Calculated properties

* Cs2HgBiF6 (space group Fm-3m, #225): PET-MAD-S 1.6 (machine-learned potential) mean atomic volume 22.4 Å^3/atom
* Ga3PAs2 (space group I-4m2): GW (G₀W₀@PBE) theoretical lowest direct band-gap energy E_dir 1.366 eV
* WO2 (space group P42/mnm), on the lattice of ZrO2: DFT (PBEsol) electronic density of states near the Fermi level (within about 0.2 eV) 0.875 states/eV per atom
* monoclinic nickel tungstate, uniaxial ε_[100] = +3%, ε⊥ = 0: r2SCAN meta-GGA (remark: not the ground state) average nearest-neighbor distance 1.883 Å, minimum first-shell distance around O 1.807 Å, longest center-to-vertex distance in the O coordination polyhedron 2.134 Å
* zinc-blende GaN (space group F-43m), +0.75% uniaxial strain along [001]: DFT (PBE) electron band mass 0.14 m_e; vs observed: unstrained GaN (zincblende, F-43m): electron mass = 0.15 m_e (band edge)
* HfZr3N4 (space group C2/m, #12), uniaxial [100] strain of -1%: DFT (PBE) mean atomic volume 12.0 Å^3/atom
* ZrNb2N3 (space group P-3m1): DFT-LDA electronic density of states near the Fermi level (within about 0.2 eV) 0.441 states/eV per atom
* Ga2AlP3 (space group Cm): DFT (PBEsol) mean atomic volume 20.2 Å^3/atom
* beta-titanium: DFT (PBEsol) (remark: doubtful: the cell is unstable against strain in DFT) single-crystal elastic constant C11 102.4 GPa, single-crystal elastic constant C12 121.2 GPa, single-crystal elastic constant C44 39.83 GPa
* Ag2CaSiO4 (space group I-42m): r2SCAN+rVV10 (remark: doubtful: it includes the strain energy of another functional's geometry) E_form -2.03 eV per atom
* NiSi (nickel monosilicide) (space group Pmmn, #59): DFT (PBE) longitudinal sound velocity vl (polycrystalline) 6.469 km s⁻¹, polycrystalline shear wave velocity 3.260 km s⁻¹, Debye temperature from elastic constants 479.3 K; vs observed: NiSi (Pnma): Debye temperature = 497 K (single crystal, calorimetric, T^3 term of the low-temperature specific heat)
* TaNbCo4 (space group F-43m, #216): DFT (PBE) a-axis lattice constant 6.720 Å, ρ 11.16 g cm⁻³, average nearest-neighbor distance 2.510 Å